According to r2SCAN+D3(BJ), α-Si₃N₄ has a theoretical band gap of 5.34 eV. In experiments on it, the optical gap is 5.6 eV (powder, diffuse reflectance edge).

At the HSE06 level, the Ta-Ru compound TaRu [Cmmm] shows a theoretical band gap of 0.00 eV.

According to HSE06, GeSi₂ [C2/m] has a theoretical band gap of 1.08 eV.

According to GW (G₀W₀@r2SCAN), ordered Ga₂Se₂.₅S₀.₅ [Cm] has a theoretical band gap of 2.07 eV.

At the PBEsol level, the Nb-W compound Nb₂W₅ [R3̄m] ((0001) biaxial strain, ε = -0.5%) shows a theoretical band gap of 0.00 eV.

At the HSE03 level, the magnesium copper indium sulfide MgCu₂In₂S₅ [Cm] ((010) biaxial strain, ε = +1.5%) shows a theoretical band gap of 1.00 eV.

At the HLE16 level, ordered Sc₀.₅Ga₀.₂₅Al₀.₂₅N [P4/mmm] shows a theoretical band gap of 0.83 eV.

According to sX-LDA, C₂BiSbO₆ [R3m] has a theoretical band gap of 2.09 eV.

At the HSE06 level, double perovskite K₂LiScF₆ shows a theoretical band gap of 9.40 eV.

According to PBEsol, the titanium zirconium bismuth antimonide Ti₂Zr₂BiSb [Cmcm] has a theoretical band gap of 0.00 eV.

At the GFN1-xTB (tight binding) level, Ge₈SiC [Imm2] ((001) biaxial strain, ε = -1.2%) shows a theoretical band gap of 0.00 eV.

At the r2SCAN level, CdB₂PbO₆ [R3̄] shows a theoretical band gap of 1.78 eV.

According to LDA, the Ca-Al compound Ca₃Al [P6̄m2] has a theoretical band gap of 0.00 eV.

At the HSE06 level, the Sr-Zn compound Sr₃Zn [P4/mmm] shows a theoretical band gap of 0.00 eV.

At the PBEsol level, SrCuTeF [P4/nmm] (under uniaxial strain of +1.2% in the [100] direction) shows a theoretical band gap of 1.34 eV.

At the PBEsol level, the Cu-Al compound CuAl₃ [P2₁/m] shows a theoretical band gap of 0.00 eV.